Calculated properties

Compound  Space group  System  Theory  Remark  Result  measured
Ba$_2$CuTe$_3$  P$\bar{6}$, No. 174  -  PBE  -  ρ 4.045 g/cc; mean NN distance 2.822 Å; lattice constant a 8.065 Å; unit-cell parameter c 5.254 Å; average Te-site bond length (first coordination sphere) 2.518 Å  -
LaCuOSe  P4/nmm, No. 129  under biaxial strain of -0.5% in the (110) plane  PBEsol  -  hole effective mass m$_h$* harmonically averaged over directions 0.536 m₀; E$_{strained}$ − E$_{unstrained}$ 0.445 meV/atom; average in-plane stress (tensile positive) -0.710 GPa  LaCuOSe (P4/nmm): hole mass 1.6 m_e (1.7e+21 carriers per cm³, 298 K, Mg-doped, degenerate p-type, epitaxial film, free-carrier absorption)
LiInO2  I41/amd  +3.6% biaxial strain in the (001) plane  HSE06@PBE  -  calculated minimum vertical band gap 3.818 eV  -
TaTi$_4$C$_5$  R$\bar{3}$m, No. 166  -1.5% strain applied along the [0001] axis  r²SCAN  -  cell volume per atom 10.3 Å³ per atom  -
PtPdSnSi  Pmc2$_1$, No. 26  -  RPBE  -  near-Fermi-level density of states (DOS, window half-width ≈ 0.2 eV) 0.286 states/eV per atom  -
Ru$_2$Co$_2$Zn$_2$SiGe  P$\bar{4}$m2, No. 115  [100]–[001] shear strain: +2.25%  revPBE  doubtful  near-Fermi-level density of states (DOS, window half-width ≈ 0.2 eV) 0.384 states/eV per atom  -
Fe$_3$Pt$_2$Ni$_5$  C2/m, No. 12  under biaxial strain of +1.5% in the (001) plane  EAM (force field)  -  cell volume per atom 11.6 Å³ per atom  -
SiGe  Cm, No. 8  -  PBE  -  lattice constant a 17.29 Å; cell length b 3.972 Å; unit-cell parameter c 7.935 Å; ρ 3.784 g/cc; mean NN distance 2.409 Å; cell angle beta (conventional cell) 103.3 degrees  -
rock-salt InN  -  -  rev-vdW-DF2  -  bulk modulus 161 GPa  bulk modulus 170 GPa
NaLaIrO$_4$  I4mm, No. 107  -  SevenNet-l3i5 (machine-learned potential)  -  cell volume per atom 13.7 Å³ per atom  -
InSbTe$_3$  R3m, No. 160  -  PBE+D3(BJ)  doubtful  near-Fermi-level density of states (DOS, window half-width ≈ 0.2 eV) 0.170 states/eV per atom  -
TiReFeRh  P4mm, No. 99  -  LDA  -  ρ 12.42 g/cc; mean NN distance 2.490 Å; lattice constant a 2.904 Å; unit-cell parameter c 6.228 Å; average of the 14 shortest interatomic distances from the Rh site 2.777 Å  -
Sn$_2$SiGeO$_8$  Pmmm, No. 47  under biaxial strain of +2% in the (001) plane  rigid-ion Morse (force field)  -  E$_{strained}$ − E$_{unstrained}$ 14.21 meV/atom; average in-plane stress (tensile positive) 10.51 GPa  -
InAlPAs  R3m, No. 160  under biaxial strain of +2% in the (0001) plane  PBEsol  -  lattice strain perpendicular to the (0001) planes -1.116 %  -
GeSb$_2$Se$_4$  -  2D slab  r²SCAN  doubtful  ionization energy 4.94 eV  -
wurtzite ZnO  P6$_3$mc, No. 186  -  GW (G0W0 from PBE)  -  calculated minimum vertical band gap 2.041 eV  band gap 3.37 eV (300 K)
Ga$_2$AlPAs$_2$  Imm2, No. 44  under biaxial strain of +1% in the (001) plane  PBE  without LO-TO splitting  ω$_{max}$(Γ) 397 cm-1  -
GaAlN2  R-3m  at 6 GPa  PBEsol  -  low-frequency dielectric constant 26.5  -
Cd$_2$Zn$_3$S$_3$Se$_2$  R3m, No. 160  under biaxial strain of -0.8% in the (0001) plane  SevenNet-0 (machine-learned potential)  -  cell volume per atom 23.7 Å³ per atom  -
Cd$_2$SSe  P$\bar{4}$m2, No. 115  -  r2SCAN+D3(BJ)  -  G$_{Hill}$ 15.61 GPa; modulus of elasticity (Hill average) 43.03 GPa; elastic constant C$_{11}$ 86.15 GPa; elastic constant C$_{12}$ 38.05 GPa; elastic constant C$_{13}$ 53.28 GPa  -
NaCl-type GaSb  -  -  PBE  doubtful: it includes the strain energy of another functional's geometry  E − E(R$\bar{3}$m) -117.0 meV/atom  -
HgZnSTe  P3m1  -  r²SCAN  -  ΔE$_f$ -0.40 eV per atom  -
InGa$_3$Al$_2$Sb$_6$  Cm, No. 8  -  PBEsol  -  cell volume per atom 29.8 Å³ per atom  -
Ba$_2$MnGaO$_5$  Ima2, No. 46  -  r²SCAN  -  calculated E$_{CBM}$ − E$_{VBM}$ over the mesh k-points only (may exceed the true E$_g$, taken as 0 if below 0.1 eV) 0.00 eV  -